[DFT (LDA)] WSiC2 [P3m1] (remark: doubtful: it includes the strain energy of another functional's geometry): formation energy = 0.3 eV per atom
[DFT-PBEsol] Ta3Nb3Ga2 [Pmm2]: formation energy = -0.2 eV per atom
[PBE+D3(BJ)] ordered Ga₀.₅Al₀.₅Sb [P-4m2, #115] (remark: without LO-TO splitting): highest-frequency Γ mode without LO–TO splitting = 329 1/cm
[DFT-HSE06] 6H-SiC [P6₃mc, #186], relaxed from P63mc: calculated VBM–CBM gap = 2.9 eV; vs measured: band gap 2.86 eV (α (mainly 6H), 298 K)
[mBJ] SrFe₂HfO₆ (strontium iron hafnium oxide) [R3, #146], +3% biaxial strain parallel to (0001), zero out-of-plane strain: largest atomic spin magnetic moment = 4.046 Bohr magnetons
[DFT-PBEsol] Fe-Co-Ni compound FeCo₄Ni [P3m1, #156], +1% biaxial strain parallel to (0001), zero out-of-plane strain: net magnetic moment μ = 1.6 μB/atom
[MACE-MPA-0 (machine-learned potential)] MgZn₂O₃ (magnesium zinc oxide) [C2/m, #12], (001) in-plane biaxial strain of +0.75%: strain energy Es = 1.146 meV/atom, ⟨σ∥⟩ (tension positive) = 2.416 GPa
[rev-vdW-DF2] trigonal Te, [0001] axis strained uniaxially by +2.4%: cell volume per atom = 35 Å^3/atom; vs measured: unstrained Te (P3221): volume 33.77 Å³/atom (diffraction)
[DFT-PBE] Ba₂TiSnO₆ (barium titanium tin oxide) [P4mm, #99], (001) in-plane biaxial strain of -0.5%: cell volume per atom = 14 Å^3/atom
[WC] tetragonal KNbO₃, [110] axis strained uniaxially by -1.5% (remark: doubtful): hole conductivity effective mass (directional harmonic mean) = 1.458 m₀
[DFT-PBE] Zr2O3S [Pmm2], -2% biaxial strain in the (001) plane: strain energy Es = 8.691 meV/atom, ⟨σ∥⟩ (tension positive) = -3.994 GPa
[DFT-r2SCAN] Pd-Hf compound PdHf₂ [Fm-3m, #225] (remark: without LO-TO splitting): highest-frequency Γ mode without LO–TO splitting = 152 1/cm